Calculated properties

At the PBEsol level, trigonal YAlInN₃ (P3m1, No. 156) (remark: without LO-TO splitting) shows a highest optical phonon frequency at Γ of 627 cm-1. At the PET-OMat-S (machine-learned potential) level, orthorhombic MnCoB₂ (Pmn2₁, No. 31) shows a K_0 of 275 GPa. At the PBEsol level, tetragonal Mn₂PtPd₅ (P4/mmm, No. 123) ((110)-plane biaxial strain: +0.8%) shows a DOS within ~0.2 eV of E_F of 1.063 states/eV per atom, a spin polarization ratio near the Fermi energy of 6.71 %, a largest on-site spin moment of 3.829 μ_B, an E_strained − E_unstrained of 1.813 meV per atom and an average in-plane stress (tensile positive) of 2.586 GPa. According to PBEsol, tetragonal Fe₆PdNi (P4/mmm, No. 123) ((001)-plane biaxial strain: -3%) has a net spin moment of 2.1 μ_B/atom. At the PBE level, rhombohedral MgCdSn₂O₆ (R3, No. 146) shows an atomic volume of 13 A^3/atom. According to WC, hcp Cu ((112̄0)-plane biaxial strain: +3%) has a calculated bandgap of 0.0 eV. Experimentally, unstrained Cu (phase not stated) has a band gap of 0 eV (a metal, no gap). At the PET-MAD-S 1.6 (machine-learned potential) level, δ2-MoN shows an atomic volume of 10 A^3/atom. In the lab, MoN (P63mc) shows a volume of 10.01 Å³/atom (diffraction). At the PET-OMat-S (machine-learned potential) level, PdNi3Ge2Si2 (Pm) shows a ΔE_f of -0.4 eV per atom. At the HSE06@PBE level, spinel CdIn₂O₄ (in the unit cell of ZnIn₂O₄) shows a calculated smallest direct gap of 2.748 eV. According to PBE, rhombohedral Cd₃Hg₂Te₅ (R3m, No. 160) ((100)-plane biaxial strain: -2%) has an E_strained − E_unstrained of 5.781 meV per atom and an average in-plane stress (tensile positive) of -1.230 GPa. According to PBE, tetragonal Cs₂PbSnI₆ (P4/mmm, No. 123) has an atomic volume of 51 A^3/atom. At the PBE+D3+SOC level, rhombohedral Cd₂SnGeO₆ (R3, No. 146) ((0001)-plane biaxial strain: +1%) shows a calculated bandgap of 0.4 eV. According to PBE+D3(BJ), orthorhombic P (Cmce, No. 64) ((010)-plane biaxial strain: +1%) has an atomic volume of 18 A^3/atom. Experiment gives unstrained P (Cmce) a volume of 19.03 Å³/atom (293 K, diffraction). At the PBEsol level, a sheet of BiSb3Te6 (+2% biaxial strain in its plane) shows an average nearest-neighbor distance ⟨d_NN⟩ of 3.025 Å, a thickness d from the bottommost to the topmost atom of 7.258 Å, a shortest Te–X distance (X in the first shell) of 2.957 Å and a longest Te–neighbour distance in the first coordination sphere of 3.212 Å. According to HSE06, a sheet of SnS has a calculated bandgap of 1.9 eV. At the optB88-vdW level, VAsBr (P3m1) shows a net spin moment of 0.3 μ_B/atom. At the MACE-MPA-0 (machine-learned potential) level, cubic perovskite BaTiO₃ ((001)-plane biaxial strain: -4.5%) shows an atomic volume of 12 A^3/atom. Experiment gives unstrained BaTiO3 (Pm-3m) a volume of 12.86 Å³/atom (diffraction). At the LDA level, rhombohedral In₂NAs (R3m, No. 160) ((0001)-plane biaxial strain: -3%) shows an atomic volume of 20 A^3/atom. At the LAK level, hexagonal ZrSiC₂ (P6₃mc, No. 186) shows a directionally averaged hole effective mass (harmonic mean) of 0.327 mₑ. According to WC, orthorhombic NbWV₂O₈ (Cmm2, No. 35) (remark: doubtful: it includes the strain energy of another functional's geometry) has a ΔE_f of -2.4 eV per atom. At the PBEsol level, monoclinic ZrGe₂SiO₈ (C2, No. 5) (C2-type order, 100% pairs of dissimilar atoms) shows an atomic volume of 17 A^3/atom. At the non-SCC DFTB (tight binding) level, w-BN (P63mc) (+0.75% biaxial strain in the (0001) plane) shows an atomic volume of 6 A^3/atom. As measured, unstrained BN (F-43m) has a volume of 5.91 Å³/atom (diffraction). At the PET-OMat-S (machine-learned potential) level, orthorhombic Nb₃Si₄As₂ (C222, No. 21) shows a K_0 of 158 GPa. At the PBE level, α-Si3N4 (P31c) (-0.75% biaxial strain in the (0001) plane) shows a cell parameter a of 7.751 Å, a cell length c of 5.684 Å, a ρ of 3.151 g/cm³, an average nearest-neighbor distance ⟨d_NN⟩ of 1.734 Å, a shortest Si–X distance (X in the first shell) of 1.729 Å and a longest Si–neighbour distance in the first coordination sphere of 1.757 Å. In the lab, unstrained Si3N4 (α, P31c) shows a = 7.75, c = 5.62 Å and a density of 3.192 g/cm³ (polycrystal).